* KInP2S7 (C2, monoclinic): r2SCAN meta-GGA lattice parameter a 8.798 Å, unit-cell edge length b 10.07 Å, unit-cell edge length c 6.461 Å, crystallographic density Dx 2.593 g/cm³, nearest-neighbor distance averaged over all atoms 2.202 Å, angle β between the conventional lattice vectors a and c 99.85 degrees [experiment: a = 8.751, b = 9.969, c = 6.315 Å (X-ray diffraction on a twinned crystal, on the paper's own axes); KInP2S7 (phase not stated): density = 2.686 g/cm³ (single crystal, calculated from X-ray cell)]
* Ba3Sn2 (P4_32_12, tetragonal), [001] axis strained uniaxially by -1%: r2SCAN meta-GGA lattice parameter a 6.685 Å, unit-cell edge length c 17.88 Å, crystallographic density Dx 5.399 g/cm³, nearest-neighbor distance averaged over all atoms 3.336 Å, minimum distance from Sn to its nearest neighbors 2.972 Å, longest Sn–neighbour distance in the first coordination sphere 2.972 Å